Relaxed structures from a DFT study of Rh on Zr's site in Pb2ZrTiO6 (R3m)

They can include metastable forms and reference structures, such as a clean host or a free molecule. Learned potentials proposed many of the starting structures, and made any amorphous part.

A periodic cell (O36Pb12RhTi6Zr5, charge -4, net moment 1 μB), relaxed in HSE06:
60
Lattice="5.7339 -6.621 -4.7477 -2.867 8.2762 -4.7477 5.7339 6.621 4.7477" pbc="T T T"
O 3.497 2.805 -7.692
Ti 2.795 1.741 -6.273
O 1.485 5.777 -5.39
O 5.698 -1.725 -5.271
O 4.26 0.763 -5.303
O 4.348 5.663 -5.331
O 7.143 5.758 -5.275
O 2.721 3.197 -5.154
Pb 5.685 3.408 -4.924
Pb 2.97 -1.441 -4.832
Zr 5.857 0.058 -3.906
Zr 2.857 5.029 -3.877
Zr 8.606 5.047 -3.904
O 4.299 -0.878 -2.967
O 5.79 1.751 -2.869
O 1.257 4.148 -2.918
O 8.72 6.733 -2.87
O 2.773 6.767 -2.894
O 4.195 9.085 -2.865
O 1.727 9.26 -2.852
O 7.204 -0.964 -2.824
O 4.292 4.112 -2.848
O 7.106 4.219 -2.785
Rh -0.28 9.547 -2.804
O 6.889 8.858 -2.631
Pb 5.714 -3.047 -2.525
Pb 8.857 1.627 -2.464
Pb 5.783 6.774 -2.491
Pb -0.076 6.883 -2.48
Pb 2.995 1.66 -2.329
Ti 2.819 -1.763 -1.559
Ti 5.877 3.347 -1.573
Ti -0.004 3.443 -1.598
Ti 8.617 -1.635 -1.502
Ti 2.908 8.273 -1.524
O 1.391 2.494 -0.772
O 2.935 -0.112 -0.727
O 4.403 2.489 -0.675
O 10.123 2.308 -0.584
O 7.179 2.502 -0.559
O 7.182 7.261 -0.578
O 1.431 7.48 -0.606
O 4.354 7.489 -0.627
O 8.577 -0.044 -0.538
O 5.614 4.889 -0.497
O 2.851 9.917 -0.531
O 4.41 12.354 -0.509
Pb 0.347 0.407 -0.274
Pb 5.342 0.256 -0.094
Pb 2.988 4.375 -0.086
Pb 5.771 9.89 -0.077
Zr 5.729 6.518 0.836
Zr 8.567 1.626 0.856
O 8.743 3.379 1.828
O 7.269 5.683 1.841
O 5.67 8.334 1.76
O 3.105 3.438 1.927
O 4.284 10.605 1.903
O 4.2 5.858 1.959
Pb 5.478 3.104 2.205

A periodic cell (O36Pb12RhTi6Zr5, charge -5), relaxed in HSE06 with forces of up to 0.13 eV/Å left:
60
Lattice="5.7339 -6.621 -4.7477 -2.867 8.2762 -4.7477 5.7339 6.621 4.7477" pbc="T T T"
O 3.325 2.941 -7.72
Ti 2.865 1.767 -6.34
O 1.491 5.791 -5.361
O 4.252 0.687 -5.269
O 4.369 5.664 -5.299
O 7.149 5.77 -5.278
O 5.733 -1.802 -5.178
O 2.724 3.17 -5.122
Pb 5.676 3.41 -4.987
Pb 2.997 -1.402 -4.869
Zr 5.863 0.067 -3.922
Zr 2.851 5.022 -3.865
Zr 8.635 4.999 -3.933
O 3.072 -3.252 -2.906
O 4.3 -0.855 -2.94
O 5.779 1.768 -2.87
O 1.3 4.117 -2.896
O 2.848 6.773 -2.875
O 8.698 6.763 -2.914
O 4.12 9.202 -2.889
O 7.214 -0.878 -2.785
O 4.278 4.091 -2.827
O 7.107 4.277 -2.753
O 1.609 9.206 -2.831
Rh -0.435 9.442 -2.804
Pb 5.732 -2.998 -2.563
Pb 8.884 1.553 -2.453
Pb 5.843 6.71 -2.479
Pb -0.205 6.874 -2.549
O 6.798 8.858 -2.54
Pb 3.019 1.703 -2.383
Ti 2.849 -1.768 -1.579
Ti 5.885 3.34 -1.575
Ti 0.003 3.418 -1.586
Ti 8.619 -1.646 -1.49
Ti 2.894 8.241 -1.539
O 2.961 -0.104 -0.759
O 1.43 2.479 -0.783
O 4.399 2.485 -0.657
O 10.141 2.284 -0.6
O 7.19 2.529 -0.564
O 7.219 7.212 -0.577
O 1.47 7.495 -0.567
O 4.371 7.541 -0.63
O 8.573 -0.031 -0.503
O 5.577 4.9 -0.503
O 2.818 9.948 -0.541
O 4.416 12.366 -0.519
Pb 0.481 0.35 -0.257
Pb 5.303 0.256 -0.087
Pb 2.972 4.379 -0.11
Pb 5.849 9.828 -0.141
Zr 5.755 6.515 0.833
Zr 8.577 1.619 0.853
O 5.717 8.336 1.748
O 7.268 5.659 1.84
O 3.043 3.515 1.924
O 4.272 10.616 1.939
O 4.214 5.919 1.982
Pb 5.438 3.043 2.176

A periodic cell (O36Pb12RhTi6Zr5, charge +6, net moment 1 μB), relaxed in HSE06 with forces of up to 0.12 eV/Å left:
60
Lattice="5.7339 -6.621 -4.7477 -2.867 8.2762 -4.7477 5.7339 6.621 4.7477" pbc="T T T"
O 1.635 2.577 -7.586
Ti 2.708 1.633 -6.179
O 5.954 -1.514 -5.529
O 4.282 0.711 -5.442
O 3.091 3.305 -5.371
O 1.365 5.697 -5.389
O 7.094 5.782 -5.25
O 4.291 5.97 -5.183
Pb 2.896 -1.583 -4.902
Pb 5.654 3.336 -4.798
Zr 2.853 5.027 -4.003
Zr 8.622 5.052 -3.882
Zr 5.725 -0.032 -3.806
O -1.012 8.364 -3.266
O 4.291 -1.171 -3.03
O 1.618 3.602 -2.957
O -1.194 4.263 -2.871
O 2.157 6.704 -2.877
O 4.182 8.832 -2.876
O 7.246 -0.888 -2.796
O 5.148 1.701 -2.808
O 7.114 3.967 -2.782
O 4.314 4.256 -2.772
O 8.328 6.693 -2.778
O 1.374 9.338 -2.792
O 0.604 10.494 -2.554
Pb 5.603 -3.289 -2.543
Pb 8.667 1.798 -2.502
Pb 5.806 6.533 -2.531
Pb 3.036 2.151 -2.278
Pb 0.113 6.832 -2.175
Ti 2.826 -1.721 -1.619
Ti -0.081 3.277 -1.527
Ti 5.829 3.426 -1.458
Ti 8.633 -1.462 -1.374
Ti 2.968 8.337 -1.372
O 3.062 0.29 -1.053
O 1.431 2.315 -0.574
O 8.707 0.088 -0.527
O 7.017 2.361 -0.506
O 4.093 2.705 -0.462
O 10.01 2.71 -0.48
O 5.799 4.981 -0.531
O 4.156 7.296 -0.513
O 1.318 7.665 -0.478
O 3.024 9.89 -0.463
O 4.296 12.617 -0.492
O 7.129 7.601 -0.404
Pb 5.82 0.069 -0.205
Pb 2.914 5.04 -0.161
Pb 0.064 0.008 -0.103
Pb 5.704 9.992 -0.077
Rh 2.911 1.397 0.548
Zr 5.713 6.637 0.94
Zr 8.555 1.646 0.96
O 4.203 5.498 1.882
O 7.198 5.705 1.868
O 8.442 3.345 1.985
O 5.401 8.345 1.977
Pb 5.742 3.539 2.218

A periodic cell (O36Pb12RhTi6Zr5, charge +6, net moment 1 μB), relaxed in DD-RSH-CAM with forces of up to 0.19 eV/Å left:
60
Lattice="5.7339 -6.621 -4.7477 -2.867 8.2762 -4.7477 5.7339 6.621 4.7477" pbc="T T T"
O 1.627 2.552 -7.576
Ti 2.702 1.625 -6.169
O 5.931 -1.501 -5.564
O 4.297 0.74 -5.464
O 3.059 3.295 -5.369
O 1.37 5.715 -5.402
O 7.095 5.799 -5.262
O 4.291 5.953 -5.193
Pb 2.892 -1.608 -4.868
Pb 5.638 3.354 -4.788
Zr 2.837 5.029 -4.01
Zr 8.612 5.041 -3.876
Zr 5.718 -0.026 -3.804
O -0.986 8.35 -3.304
O 4.288 -1.155 -3.04
O 1.616 3.605 -2.959
O -1.234 4.195 -2.878
O 2.157 6.697 -2.883
O 4.174 8.858 -2.86
O 7.239 -0.883 -2.798
O 5.137 1.701 -2.823
O 7.08 3.998 -2.787
O 4.288 4.224 -2.783
O 8.35 6.7 -2.795
O 1.372 9.307 -2.821
O 0.624 10.459 -2.584
Pb 5.577 -3.284 -2.523
Pb 8.691 1.832 -2.456
Pb 5.821 6.518 -2.492
Pb 3.053 2.187 -2.264
Pb 0.133 6.869 -2.162
Ti 2.823 -1.708 -1.619
Ti -0.07 3.282 -1.535
Ti 8.615 -1.452 -1.365
Ti 5.819 3.427 -1.444
Ti 2.969 8.347 -1.361
O 3.056 0.292 -1.083
O 1.473 2.331 -0.606
O 8.664 0.09 -0.514
O 7.03 2.387 -0.51
O 4.129 2.687 -0.482
O 10.032 2.688 -0.495
O 5.769 4.984 -0.536
O 4.156 7.311 -0.503
O 1.327 7.656 -0.496
O 3.003 9.898 -0.472
O 4.302 12.602 -0.5
O 7.133 7.564 -0.413
Pb 5.85 0.084 -0.181
Pb 0.066 -0.013 -0.068
Pb 2.919 5.068 -0.125
Pb 5.691 9.973 -0.05
Rh 2.931 1.381 0.522
Zr 8.561 1.643 0.981
Zr 5.716 6.634 0.951
O 4.191 5.514 1.894
O 7.194 5.677 1.863
O 8.484 3.357 1.97
O 5.441 8.341 1.973
Pb 5.724 3.544 2.254

A periodic cell (O36Pb12RhTi6Zr5, charge +5), relaxed in DD-RSH-CAM with forces of up to 0.12 eV/Å left:
60
Lattice="5.7339 -6.621 -4.7477 -2.867 8.2762 -4.7477 5.7339 6.621 4.7477" pbc="T T T"
O 4.37 2.143 -7.913
O 1.716 3.107 -7.697
Pb 2.964 4.856 -7.07
Ti 2.9 1.551 -6.227
O 3.149 3.366 -5.496
O 4.193 0.63 -5.394
O 4.169 5.878 -5.4
O 6.971 5.595 -5.283
O 1.273 5.569 -5.201
Pb 5.807 3.401 -4.96
Pb 2.891 -1.618 -4.778
Pb 0.145 3.216 -4.831
Zr 5.838 -0.141 -3.901
Zr 8.593 4.999 -3.882
Zr 2.993 4.975 -3.838
O 7.86 -3.476 -3.052
O 1.862 3.444 -2.951
O 1.298 9.414 -3.027
O 4.77 -1.676 -2.947
O 1.902 -0.262 -2.909
O -1.208 4.271 -2.879
O 4.597 4.277 -2.876
O 8.278 6.822 -2.914
O 7.426 -0.66 -2.789
O 4.968 1.358 -2.844
O 7.183 3.918 -2.779
O 2.72 6.703 -2.786
O 4.243 9.043 -2.727
Pb 8.549 1.8 -2.497
Pb 0.131 6.736 -2.457
Pb 5.788 6.666 -2.465
Pb 2.676 11.424 -2.427
Pb 2.914 1.616 -2.288
Ti -0.176 3.316 -1.594
Ti 5.745 3.487 -1.459
Ti 2.834 -1.808 -1.382
Ti 8.593 -1.454 -1.394
Ti 2.996 8.187 -1.352
O 1.391 2.057 -0.667
O 0.335 4.907 -0.708
O 3.205 -0.004 -0.637
O 6.997 2.374 -0.558
O 4.047 2.647 -0.633
O 9.916 2.72 -0.611
O 7.117 7.677 -0.614
O 5.876 4.974 -0.463
O 1.383 7.572 -0.509
O 2.885 9.925 -0.509
O 4.198 12.637 -0.505
O 4.269 7.381 -0.433
O 8.727 -0.017 -0.344
Pb 5.577 0.112 -0.083
Pb 11.378 0.114 -0.056
Pb 2.794 4.748 -0.041
Rh 2.701 1.546 0.671
Zr 8.445 1.79 0.925
Zr 5.702 6.632 0.998
O 8.201 3.57 1.903
O 5.466 8.384 1.896
O 4.363 5.569 2.055

A periodic cell (O36Pb12RhTi6Zr5, charge +5, net moment 2 μB), relaxed in DD-RSH-CAM with forces of up to 0.14 eV/Å left:
60
Lattice="5.7339 -6.621 -4.7477 -2.867 8.2762 -4.7477 5.7339 6.621 4.7477" pbc="T T T"
O 4.325 2.16 -7.851
O 1.685 3.107 -7.667
Pb 2.932 4.842 -7.061
Ti 2.939 1.572 -6.252
O 3.157 3.382 -5.476
O 6.049 -1.74 -5.409
O 4.216 0.637 -5.395
O 4.139 5.909 -5.418
O 6.961 5.615 -5.26
O 1.267 5.584 -5.204
Pb 5.822 3.386 -4.893
Pb 2.868 -1.591 -4.796
Pb 0.176 3.2 -4.83
Zr 5.829 -0.146 -3.919
Zr 8.595 4.979 -3.866
Zr 2.997 4.991 -3.828
O 7.832 -3.459 -3.095
O 1.868 3.463 -2.973
O 1.197 9.386 -2.997
O 4.751 -1.656 -2.903
O 1.904 -0.272 -2.919
O -1.22 4.25 -2.858
O 4.604 4.286 -2.865
O 8.313 6.779 -2.886
O 7.412 -0.659 -2.796
O 4.954 1.36 -2.841
O 7.183 3.894 -2.792
O 2.735 6.722 -2.796
O 4.215 9.049 -2.755
Pb 8.548 1.781 -2.508
Pb 0.075 6.733 -2.49
Pb 5.819 6.675 -2.463
Pb 2.774 11.495 -2.382
Pb 2.902 1.624 -2.284
Ti -0.177 3.297 -1.562
Ti 2.843 -1.799 -1.406
Ti 8.599 -1.456 -1.398
Ti 5.728 3.474 -1.435
Ti 3.005 8.176 -1.364
O 1.409 2.084 -0.691
O 3.18 0.026 -0.632
O 6.989 2.352 -0.573
O 4.069 2.659 -0.611
O 9.909 2.695 -0.603
O 7.146 7.689 -0.619
O 5.909 4.968 -0.458
O 1.392 7.558 -0.514
O 2.872 9.911 -0.523
O 4.198 12.608 -0.539
O 8.673 -0.021 -0.353
O 4.285 7.377 -0.442
Pb 5.658 0.064 -0.192
Pb 2.785 4.772 -0.056
Rh 2.716 1.574 0.698
Zr 8.451 1.781 0.921
Zr 5.701 6.635 0.996
O 8.19 3.578 1.895
O 5.484 8.382 1.897
O 4.352 5.565 2.039
Pb 5.702 6.704 4.666

A periodic cell (O36Pb12RhTi6Zr5, charge +4, net moment 1 μB), relaxed in DD-RSH-CAM with forces of up to 0.13 eV/Å left:
60
Lattice="5.7339 -6.621 -4.7477 -2.867 8.2762 -4.7477 5.7339 6.621 4.7477" pbc="T T T"
O 4.397 2.484 -7.752
Pb 2.819 4.938 -7.111
Ti 2.757 1.561 -6.173
O 5.699 -1.669 -5.35
O 1.435 5.743 -5.377
O 7.132 5.75 -5.356
O 4.215 0.777 -5.311
O 2.86 3.252 -5.335
O 4.298 5.819 -5.318
Pb 2.939 -1.573 -4.789
Pb 0.034 3.322 -4.776
Pb 5.751 3.291 -4.832
Zr 2.828 5.005 -3.881
Zr 8.543 4.997 -3.9
Zr 5.786 -0.049 -3.844
O 1.388 9.224 -3.002
O 4.215 -0.893 -2.859
O 5.634 1.734 -2.885
O 4.287 4.038 -2.885
O 1.291 4.101 -2.893
O 2.77 6.756 -2.877
O 8.55 6.753 -2.889
O 7.294 9.092 -2.882
O 7.28 -0.929 -2.841
O 7.04 4.102 -2.847
O 4.151 9.052 -2.845
Pb 3.197 1.905 -2.616
Pb 8.607 1.768 -2.443
Pb 5.75 6.494 -2.398
Pb 0.061 6.568 -2.345
Ti 2.84 -1.824 -1.623
Ti -0.181 3.364 -1.612
Ti 8.561 -1.55 -1.454
Ti 5.792 3.307 -1.454
Ti 2.966 8.25 -1.412
O 4.255 2.527 -0.598
O 7.146 2.474 -0.557
O 10.001 2.499 -0.567
O 5.659 4.957 -0.569
O 1.382 7.496 -0.614
O 4.324 12.38 -0.568
O 8.62 -0.017 -0.515
O 1.437 2.416 -0.476
O 4.243 7.395 -0.493
O 7.126 7.412 -0.525
O 2.85 9.897 -0.534
O 2.951 0.011 -0.433
Pb 3.058 5.007 -0.101
Pb 5.76 -0.059 -0.044
Pb 11.353 0.021 -0.028
Rh 2.883 1.66 0.637
Zr 8.571 1.623 0.911
Zr 5.762 6.616 0.991
O 2.828 3.246 1.7
O 8.608 3.372 1.92
O 4.226 5.628 1.882
O 7.232 5.653 1.927
O 5.677 8.365 1.949
O 4.302 10.683 1.92
Pb 5.726 3.357 2.357

A periodic cell (O36Pb12RhTi6Zr5, charge +3, net moment 4 μB), relaxed in DD-RSH-CAM with forces of up to 0.10 eV/Å left:
60
Lattice="5.7339 -6.621 -4.7477 -2.867 8.2762 -4.7477 5.7339 6.621 4.7477" pbc="T T T"
Pb 2.939 1.874 -9.32
O 4.494 2.279 -7.799
O 1.637 2.586 -7.643
Ti 2.777 1.62 -6.13
O 5.765 -1.718 -5.29
O 4.246 0.782 -5.346
O 2.931 3.3 -5.315
O 7.102 5.707 -5.346
O 1.46 5.813 -5.324
O 4.297 5.89 -5.334
Pb 5.702 3.337 -4.778
Pb 2.847 8.091 -4.841
Pb 2.974 -1.629 -4.722
Zr 5.838 0.008 -3.864
Zr 8.563 4.999 -3.902
Zr 2.814 4.933 -3.84
O 1.422 9.258 -3.006
O 4.29 -0.878 -2.892
O 7.326 -0.878 -2.851
O 5.684 1.777 -2.875
O 4.422 4.212 -2.895
O 2.808 6.753 -2.885
O 8.548 6.82 -2.941
O 1.364 3.973 -2.821
O 7.103 4.129 -2.822
O 4.179 9.071 -2.805
Pb 2.954 1.565 -2.47
Pb 5.708 6.381 -2.462
Pb 5.72 -3.249 -2.392
Pb 8.649 1.834 -2.426
Pb -0.07 6.743 -2.436
Ti 2.861 -1.688 -1.492
Ti 5.743 3.263 -1.466
Ti -0.104 3.387 -1.532
Ti 8.616 -1.484 -1.413
Ti 2.981 8.227 -1.436
O 1.379 7.54 -0.657
O 3.064 0.041 -0.557
O 9.976 2.545 -0.566
O 4.182 2.566 -0.628
O 5.67 4.959 -0.563
O 4.313 12.478 -0.555
O 8.673 0.027 -0.492
O 1.312 2.104 -0.543
O 7.112 2.484 -0.524
O 4.209 7.34 -0.5
O 7.142 7.493 -0.501
O 2.923 9.914 -0.52
Pb 3.028 4.978 -0.094
Pb 5.699 9.864 0.038
Rh 2.867 1.616 0.65
Zr 8.543 1.678 0.939
Zr 5.744 6.566 0.955
O 2.7 3.082 1.609
O 8.593 3.442 1.925
O 4.231 5.542 1.875
O 7.287 5.791 1.949
O 5.555 8.341 1.853
O 4.363 10.742 1.927
Pb 5.763 3.331 2.388

A periodic cell (O36Pb12RhTi6Zr5, charge +2, net moment 3 μB), relaxed in DD-RSH-CAM:
60
Lattice="5.7339 -6.621 -4.7477 -2.867 8.2762 -4.7477 5.7339 6.621 4.7477" pbc="T T T"
O 4.469 2.511 -7.86
Ti 2.721 1.591 -6.159
O 4.285 0.859 -5.36
O 5.72 -1.662 -5.326
O 2.908 3.297 -5.335
O 7.121 5.748 -5.337
O 1.455 5.832 -5.334
O 4.328 5.801 -5.328
Pb 5.678 3.337 -4.774
Pb 2.75 8.223 -4.774
Pb 2.995 -1.66 -4.731
Zr 2.82 4.95 -3.879
Zr 8.571 5.037 -3.87
Zr 5.819 0.018 -3.842
O 1.406 9.124 -3.095
O 7.289 -0.965 -2.871
O 4.27 -0.861 -2.912
O 5.694 1.782 -2.855
O 1.317 4.071 -2.864
O 4.393 4.18 -2.884
O 2.86 6.74 -2.872
O 8.612 6.793 -2.877
O 7.339 9.131 -2.866
O 7.071 4.139 -2.83
O 4.164 9.113 -2.804
Pb 2.92 1.566 -2.46
Pb 5.643 6.343 -2.465
Pb 5.692 -3.252 -2.379
Pb 8.761 1.909 -2.431
Pb -0.025 6.725 -2.375
Pb 2.839 11.439 -2.389
Ti 2.816 -1.686 -1.492
Ti 5.767 3.245 -1.465
Ti 0.07 3.337 -1.455
Ti 8.589 -1.523 -1.413
Ti 2.955 8.22 -1.436
O 2.965 0.038 -0.613
O 1.441 2.436 -0.583
O 4.243 2.473 -0.579
O 5.647 4.947 -0.561
O 1.412 7.466 -0.616
O 2.841 9.905 -0.561
O 4.329 12.405 -0.551
O 8.678 -0.014 -0.468
O 7.142 2.509 -0.522
O 10.05 2.494 -0.542
O 4.222 7.394 -0.491
O 7.154 7.449 -0.488
Pb 11.355 0.116 -0.046
Pb 2.982 5 -0.042
Pb 5.674 9.914 0.063
Rh 2.891 1.616 0.655
Zr 8.573 1.653 0.959
Zr 5.747 6.555 0.951
O 2.893 3.168 1.714
O 8.623 3.424 1.91
O 4.212 5.642 1.898
O 7.286 5.762 1.926
O 5.648 8.333 1.888
O 4.302 10.657 1.883

A periodic cell (O36Pb12RhTi6Zr5, charge +1, net moment 2 μB), relaxed in DD-RSH-CAM with forces of up to 0.13 eV/Å left:
60
Lattice="5.7339 -6.621 -4.7477 -2.867 8.2762 -4.7477 5.7339 6.621 4.7477" pbc="T T T"
O 4.489 2.531 -7.885
Ti 2.707 1.582 -6.176
O 4.286 0.885 -5.392
O 1.476 5.832 -5.356
O 5.716 -1.655 -5.337
O 2.899 3.301 -5.346
O 4.335 5.77 -5.343
O 7.129 5.764 -5.313
Pb 5.617 3.329 -4.79
Pb 2.986 -1.673 -4.708
Zr 5.836 0.019 -3.862
Zr 2.784 4.95 -3.887
Zr 8.553 5.019 -3.891
O 1.455 9.19 -3.079
O 4.25 -0.799 -2.953
O 7.269 -0.947 -2.852
O 5.676 1.786 -2.88
O 1.272 4.084 -2.889
O 4.378 4.192 -2.903
O 2.849 6.734 -2.884
O 8.605 6.787 -2.885
O 7.338 9.119 -2.875
O 7.058 4.12 -2.81
O 4.187 9.062 -2.814
Pb 2.973 1.477 -2.481
Pb 5.557 6.352 -2.458
Pb 2.521 11.369 -2.519
Pb 5.73 -3.269 -2.383
Pb 8.784 1.879 -2.428
Pb -0.029 6.717 -2.388
Ti 2.785 -1.723 -1.472
Ti 0.063 3.329 -1.462
Ti 5.79 3.258 -1.496
Ti 8.583 -1.537 -1.427
Ti 2.943 8.225 -1.436
O 2.965 0.026 -0.632
O 4.245 2.445 -0.604
O 1.435 2.497 -0.573
O 10.039 2.489 -0.551
O 5.635 4.933 -0.562
O 1.389 7.482 -0.638
O 2.819 9.899 -0.566
O 8.669 -0.027 -0.467
O 7.129 2.49 -0.526
O 4.244 7.433 -0.509
O 7.161 7.439 -0.488
O 4.38 12.437 -0.446
Pb 5.604 -0.025 -0.023
Pb 11.361 0.048 -0.036
Pb 2.907 4.813 0.005
Pb 5.632 9.905 0.057
Rh 2.88 1.634 0.644
Zr 5.726 6.529 0.946
Zr 8.559 1.654 0.964
O 3.015 3.231 1.688
O 8.664 3.433 1.913
O 4.202 5.667 1.927
O 7.279 5.756 1.924
O 5.633 8.322 1.884
O 4.273 10.627 1.879

A periodic cell (O36Pb12RhTi6Zr5, net moment 1 μB), relaxed in DD-RSH-CAM with forces of up to 0.14 eV/Å left:
60
Lattice="5.7339 -6.621 -4.7477 -2.867 8.2762 -4.7477 5.7339 6.621 4.7477" pbc="T T T"
O 4.426 2.411 -7.801
Ti 2.727 1.592 -6.181
O 4.281 0.864 -5.364
O 1.471 5.817 -5.353
O 5.682 -1.715 -5.255
O 2.912 3.299 -5.338
O 7.12 5.74 -5.336
O 4.346 5.75 -5.345
Pb 5.619 3.383 -4.794
Pb 3.011 -1.666 -4.741
Zr 5.817 0.008 -3.891
Zr 2.766 4.947 -3.871
Zr 8.56 5.038 -3.898
O 1.453 9.094 -2.988
O 7.257 -0.947 -2.864
O 4.218 -0.768 -2.933
O 5.665 1.773 -2.883
O 1.287 4.056 -2.867
O 7.072 4.112 -2.857
O 4.379 4.191 -2.903
O 2.885 6.726 -2.893
O 8.59 6.766 -2.867
O 7.319 9.128 -2.859
O 4.196 9.077 -2.836
Pb 3.001 1.467 -2.466
Pb -0.061 6.99 -2.502
Pb 2.512 11.356 -2.507
Pb 5.816 -3.327 -2.404
Pb 8.759 1.877 -2.439
Pb 5.556 6.403 -2.445
Ti 2.813 -1.743 -1.505
Ti 0.047 3.344 -1.459
Ti 5.778 3.262 -1.506
Ti 8.582 -1.531 -1.423
Ti 2.919 8.235 -1.449
O 2.954 0.02 -0.603
O 4.303 2.463 -0.59
O 7.151 2.502 -0.553
O 10.005 2.481 -0.569
O 5.669 4.949 -0.579
O 1.412 7.472 -0.61
O 2.851 9.901 -0.574
O 8.624 -0.026 -0.481
O 1.375 2.459 -0.539
O 4.26 7.431 -0.54
O 7.165 7.452 -0.488
O 4.389 12.435 -0.472
Pb 5.608 0.002 -0.007
Pb 0.044 0.146 0.011
Pb 2.887 4.823 0.018
Pb 5.624 9.887 0.064
Rh 2.869 1.637 0.659
Zr 8.578 1.652 0.941
Zr 5.729 6.525 0.943
O 2.951 3.213 1.706
O 8.664 3.436 1.885
O 4.188 5.64 1.888
O 7.268 5.764 1.924
O 5.617 8.308 1.871
O 4.261 10.619 1.865

A periodic cell (O36Pb12RhTi6Zr5, charge -1), relaxed in DD-RSH-CAM with forces of up to 0.14 eV/Å left:
60
Lattice="5.7339 -6.621 -4.7477 -2.867 8.2762 -4.7477 5.7339 6.621 4.7477" pbc="T T T"
O 4.293 2.463 -7.699
Pb 3.202 4.811 -7.219
Ti 2.807 1.632 -6.201
O 4.293 0.86 -5.344
O 2.889 3.297 -5.307
O 7.121 5.739 -5.323
O 1.425 5.819 -5.281
O 4.335 5.755 -5.325
O 5.695 -1.717 -5.242
Pb 2.931 -1.659 -4.709
Pb -0.004 3.301 -4.687
Pb 5.737 3.361 -4.733
Pb 2.772 8.308 -4.72
Zr 5.781 -0.001 -3.884
Zr 2.829 4.967 -3.87
Zr 8.628 5.034 -3.914
O 1.435 9.079 -2.958
O 7.25 -0.929 -2.863
O 4.198 -0.765 -2.891
O 5.716 1.772 -2.878
O 1.321 4.087 -2.865
O 7.109 4.104 -2.884
O 4.417 4.179 -2.87
O 2.889 6.744 -2.889
O 8.589 6.746 -2.875
O 4.18 9.102 -2.86
O 7.282 9.1 -2.861
Pb -0.006 7.072 -2.511
Pb 2.485 11.354 -2.512
Pb 2.853 1.406 -2.438
Pb 8.66 1.906 -2.413
Pb 5.708 6.444 -2.418
Ti 2.874 -1.747 -1.468
Ti 5.714 3.262 -1.491
Ti 0.039 3.359 -1.466
Ti 2.929 8.238 -1.46
Ti 8.594 -1.558 -1.435
O 2.865 -0.023 -0.586
O 7.173 2.504 -0.585
O 10.02 2.471 -0.584
O 5.732 4.968 -0.586
O 1.429 7.473 -0.602
O 4.286 7.461 -0.553
O 2.818 9.901 -0.59
O 8.591 -0.044 -0.493
O 1.38 2.481 -0.541
O 4.347 2.498 -0.538
O 7.197 7.457 -0.539
O 4.362 12.395 -0.51
Pb 0.096 0.129 0.031
Pb 2.857 4.806 0.052
Rh 2.863 1.648 0.656
Zr 8.601 1.667 0.928
Zr 5.711 6.561 0.924
O 2.863 3.297 1.798
O 8.633 3.446 1.868
O 4.204 5.673 1.896
O 7.277 5.805 1.885
O 5.735 8.337 1.86
O 4.308 10.613 1.868

A periodic cell (O36Pb12RhTi6Zr5, charge -2, net moment 1 μB), relaxed in DD-RSH-CAM:
60
Lattice="5.7339 -6.621 -4.7477 -2.867 8.2762 -4.7477 5.7339 6.621 4.7477" pbc="T T T"
O 4.334 2.45 -7.653
Pb 3.276 4.749 -7.256
Ti 2.815 1.608 -6.21
O 5.721 -1.688 -5.251
O 4.349 0.872 -5.326
O 2.983 3.31 -5.329
O 7.167 5.75 -5.318
O 4.344 5.797 -5.299
O 1.385 5.805 -5.244
Pb 5.693 3.3 -4.707
Pb 2.872 8.323 -4.653
Zr 5.713 -0.031 -3.855
Zr 2.793 4.924 -3.907
Zr 8.588 5.034 -3.842
O 4.174 -0.87 -2.866
O 7.249 -0.846 -2.853
O 5.72 1.749 -2.873
O 1.36 4.019 -2.88
O 7.145 4.046 -2.876
O 4.424 4.129 -2.9
O 3.032 6.63 -2.866
O 4.308 9.02 -2.883
O 7.35 9.105 -2.851
O 8.679 6.75 -2.836
O 1.655 8.869 -2.77
Pb 5.451 6.501 -2.475
Pb -0.023 7.058 -2.485
Pb 8.545 1.695 -2.381
Pb 2.741 1.633 -2.313
Ti 2.931 -1.689 -1.486
Ti 8.62 -1.657 -1.468
Ti 5.714 3.271 -1.482
Ti -0.068 3.407 -1.512
Ti 2.837 8.288 -1.446
O 1.246 2.438 -0.675
O 2.828 -0.053 -0.579
O 8.625 -0.013 -0.571
O 7.141 2.448 -0.568
O 4.338 2.531 -0.556
O 9.95 2.534 -0.609
O 5.761 4.951 -0.602
O 4.353 7.406 -0.602
O 4.281 12.409 -0.601
O 1.475 7.445 -0.505
O 7.253 7.487 -0.491
O 2.97 9.91 -0.541
Pb 0.245 0.144 -0.002
Pb 8.56 4.929 0.049
Pb 5.617 9.883 0.009
Pb 2.819 4.838 0.08
Rh 2.943 1.671 0.737
Zr 8.686 1.626 0.904
Zr 5.693 6.592 0.862
O 5.644 8.344 1.807
O 4.382 10.714 1.833
O 2.75 3.424 1.897
O 8.538 3.404 1.861
O 4.229 5.658 1.863
O 7.215 5.737 1.861
Pb 5.761 3.34 2.379
